| Compound | Space group | experiment | Functional | Result |
|---|---|---|---|---|
| Ba2Ga2SiO7 | P21 | - | r2SCAN | n for E ∥ (θ = 23° from z, φ = 180° from x) 1.757; refractive index for light polarized along the b axis 1.757; n for E ∥ (θ = 67° from z, φ = 0° from x) 1.762 |
| Ca2CdAs2 | Cmc21 | - | r2SCAN and r2SCAN+rVV10 | refractive index for light polarized along the a axis 3.037; refractive index for light polarized along the b axis 3.082; n_c 2.990 |
| Na2CdGe2S6 | Cc | - | r2SCAN | n for E ∥ (θ = 79° from z, φ = 180° from x) 2.025; refractive index for light polarized along the b axis 2.108; n for E ∥ (θ = 11° from z, φ = 0° from x) 2.146 |
| zinc indium telluride | I-42m | - | r2SCAN | refractive index n_⊥ for polarisation normal to c 2.956; n_c 2.966 |
| lithium strontium phosphate | P61 | - | r2SCAN | refractive index n_⊥ for polarisation normal to c 1.615; n_c 1.623 |
| Ag2HgSiSe3S | Cm | - | r2SCAN and r2SCAN+rVV10 | n for E ∥ (θ = 33° from z, φ = 0° from x) 2.732; n for E ∥ (θ = 57° from z, φ = 180° from x) 2.811; refractive index for light polarized along the b axis 2.994 |
| Mg3In2S6 | R3 | - | r2SCAN and r2SCAN+rVV10 | refractive index n_⊥ for polarisation normal to c 2.122; n_c 2.119 |
| UOF4 | R3m | - | r2SCAN | refractive index n_⊥ for polarisation normal to c 1.616; n_c 1.579 |
| Cu2CdSiSeS3 | Cm | - | r2SCAN | refractive index for light polarized along the b axis 2.656; n for E ∥ (θ = 35° from z, φ = 180° from x) 2.667; n for E ∥ (θ = 55° from z, φ = 0° from x) 2.705 |
| LiC3O3N3H3Cl | R3m | - | r2SCAN and r2SCAN+rVV10 | refractive index n_⊥ for polarisation normal to c 1.691; n_c 1.413 |
| tungsten diselenide | P-6m2 | WSe2 (P63/mmc): refractive index = 3.99 (at 1550 nm, in the basal plane, spectroscopic ellipsometry), refractive index = 4.5 | r2SCAN | refractive index n_⊥ for polarisation normal to c 3.624; n_c 2.105 |
| ordered Mg0.2Cd0.8Te | I-4m2 | - | r2SCAN | refractive index n_⊥ for polarisation normal to c 2.622; n_c 2.602 |
| MgGaAlSe4 | I-4 | - | r2SCAN and r2SCAN+rVV10 | refractive index n_⊥ for polarisation normal to c 2.322; n_c 2.369 |
| MgMoTeO6 | P21212 | - | r2SCAN and r2SCAN+rVV10 | refractive index for light polarized along the a axis 2.110; refractive index for light polarized along the b axis 2.178; n_c 1.866 |
| Nb3Sb(PO4)6 | R3 | - | r2SCAN | refractive index n_⊥ for polarisation normal to c 1.893; n_c 1.851 |
| KHg2(SO3)Cl3 | Cmc21 | - | r2SCAN | refractive index for light polarized along the a axis 1.763; refractive index for light polarized along the b axis 1.866; n_c 1.803 |
| TiP2Se6 | R3 | - | r2SCAN | refractive index n_⊥ for polarisation normal to c 3.218; n_c 2.488 |
| ordered Mg0.5Zn0.5S | Cm | - | r2SCAN | n for E ∥ (θ = 9° from z, φ = 180° from x) 2.105; refractive index for light polarized along the b axis 2.133; n for E ∥ (θ = 81° from z, φ = 0° from x) 2.145 |
| Ba(NH3)2(BH4)2 | Pnc2 | - | r2SCAN | refractive index for light polarized along the a axis 1.573; refractive index for light polarized along the b axis 1.582; n_c 1.581 |
| germanium dioxide | Pna21 | GeO2 (quartz type, P3121): refractive index = 1.724 (single crystal, at 589 nm, along c); GeO2 (α-quartz type, P3121): refractive index = 1.695 (in the basal plane) | r2SCAN | refractive index for light polarized along the a axis 1.646; refractive index for light polarized along the b axis 1.635; n_c 1.637 |
| ZrSeS | P3m1 | - | r2SCAN and r2SCAN+rVV10 | refractive index n_⊥ for polarisation normal to c 3.384; n_c 2.374 |
| LaYZn2As2O2 | P4mm | - | r2SCAN | refractive index n_⊥ for polarisation normal to c 3.124; n_c 2.689 |
| CeHf7O16 | P1 | - | r2SCAN | n for E ∥ (θ = 28° from z, φ = −155° from x) 2.223; n for E ∥ (θ = 62° from z, φ = 28° from x) 2.228; n for E ∥ (θ = 89° from z, φ = −63° from x) 2.274 |
| Sr2Si5N8 | Pmn21 | - | r2SCAN | refractive index for light polarized along the a axis 2.058; refractive index for light polarized along the b axis 2.078; n_c 2.060 |